compound; symmetry; system; lab value; method; volume [Å³ per atom]
CuGaSeTe; I212121; -; -; PET-OMat-S+D3(BJ) (machine-learned potential); 24.3
InGaAl₂Sb₄; Amm2, orthorhombic; -; -; r²SCAN; 30.7
Ba2LaTaO6; R-3; -; -; MACE-MPA-0+D3(BJ) (machine-learned potential); 16.3
In₃PAs₂; Imm2, orthorhombic; -; -; PET-MAD-S 1.6 (machine-learned potential); 27.5
Pb₂CdS₂Se; Cm, monoclinic; under biaxial strain of +2% in the (001) plane; -; r²SCAN; 27.4
wurtzite CdS; P63mc; -; volume = 25.12 Å³/atom (diffraction); r²SCAN+D3(BJ); 25.0
ordered Cs₂S₀.₅Se₀.₅; P4/mmm, tetragonal; -; -; GGA-PBEsol; 45.3
Sr3GaPO3; P63/mmc; -; -; r²SCAN; 22.1